DFT results

HSE06+D3 predicts that a sheet of In3Ga3SeTe5 in Cm (2 layers) has a calculated minimum direct band gap of 1.878 eV.

HISS gives a 2D form of monoclinic F8Ge2Zr in C2/m, monoclinic (2 monolayers) a calculated minimum direct band gap of 6.593 eV.

sX-LDA gives tetragonal BeBr4Cu2 (100) in I-42m, tetragonal (14.0 Å thick) a calculated minimum direct band gap of 4.225 eV.

HISS+SOC gives half-Heusler AsIrTi (110) (10.4 Å thick) a calculated minimum direct band gap of 0.694 eV.

r²SCAN predicts that a (010) film of Ag2AlF5 (about 14 Å thick (on the ordered crystal's own axes), with Cl for the outermost F) has a calculated minimum direct band gap of 1.688 eV.

r²SCAN predicts that rhombohedral CdO3Pb (0001) in R-3, rhombohedral (10.0 Å thick) has a calculated minimum direct band gap of 0.977 eV.

HSE03 gives monoclinic Sc2Se3 (010) in P2_1/m, monoclinic (7.6 Å thick) a calculated minimum direct band gap of 2.228 eV. When bulk Sc2Se3 (Fddd) is measured, the band gap is 2.13 eV.

GW (G0W0@PBE) gives a (001) thin film of Br6Tl2Zr (thickness: approx. 12 Å, indexing: ordered cell, substitution: Cl for outermost Br) a calculated minimum direct band gap of 4.779 eV.

r2SCAN+D3(BJ) gives a 2D form of trigonal S6Sn2Ti in P-31m, trigonal (1 monolayer) a calculated minimum direct band gap of 0.972 eV.

PBEsol gives monoclinic AsRuSe (110) in P2_1/c, monoclinic (8.2 Å thick) (remark: doubtful: the gap is so narrow that the bands may be crossed or inverted) a calculated minimum direct band gap of 0.266 eV.

HSE06 predicts that orthorhombic I5Na4Tl (010) in Immm, orthorhombic (9.9 Å thick) has a calculated minimum direct band gap of 4.042 eV.

HISS gives monoclinic ordered PbSe0.5Te0.5 (010) in C2/m, monoclinic (17.8 Å thick) a calculated minimum direct band gap of 1.368 eV. When bulk PbSe0.5Te0.5 (alloy, Fm-3m) is measured, the band gap is 0.3 eV (300 K, optical gap).

HSE12 gives tetragonal ordered Mg0.4Zn0.6S0.8Se0.2 (100) in I-4m2, tetragonal (3.9 Å thick) a calculated minimum direct band gap of 4.188 eV.

HSE06@PBE gives rhombohedral HgNa4P2 (11-20) in R-3m, rhombohedral (9.9 Å thick) a calculated minimum direct band gap of 1.525 eV.

r2SCAN+rVV10 gives the (100) surface of LaAuO3 in P21/m (3.8 Å film) a calculated minimum direct band gap of 2.039 eV.

HSE06+D3 gives a 2D form of monoclinic SSb6Se3Te5 in Cm, monoclinic (2 monolayers) a calculated minimum direct band gap of 0.742 eV.

r2SCAN+SOC predicts that orthorhombic ordered Hg0.5Zn0.5Te (100) in Pna2_1, orthorhombic (11.5 Å thick) has a calculated minimum direct band gap of 1.090 eV.

HSE03+SOC gives monoclinic ordered Cs0.5Rb0.5InO (010) in Cm, monoclinic (5.3 Å thick) (remark: doubtful: the cells may differ in a second way, such as a distortion that only some of them made, so their differences needn't come from the stated change) a calculated minimum direct band gap of 0.993 eV.

HISS gives rhombohedral O3Te in R-3c, rhombohedral a calculated minimum direct band gap of 3.857 eV.

HSE06 predicts that orthorhombic KPtRbTe2 in Imm2, orthorhombic has a calculated minimum direct band gap of 2.214 eV and a directionally averaged hole effective mass (harmonic mean) of 0.520 mₑ.

HSE06 gives tetragonal BiO8V2Y (100) in I-4m2, tetragonal (7.2 Å thick) a calculated minimum direct band gap of 4.861 eV. In the lab, bulk Bi0.5Y0.5VO4 (alloy, I41/amd) shows a band gap of 2.7 eV (diffuse reflectance onset).

PBEsol predicts that tetragonal ordered In0.2Al0.8P0.2Sb0.8 (100) in I-4, tetragonal (14.4 Å thick) has a calculated minimum direct band gap of 0.608 eV.

HSE06 gives tetragonal AsO4Pd (110) in I4_1md, tetragonal (9.2 Å thick) (remark: doubtful) a calculated minimum direct band gap of 0.322 eV.

r2SCAN+rVV10 predicts that MgCN2 in Pnma has a calculated minimum direct band gap of 4.892 eV.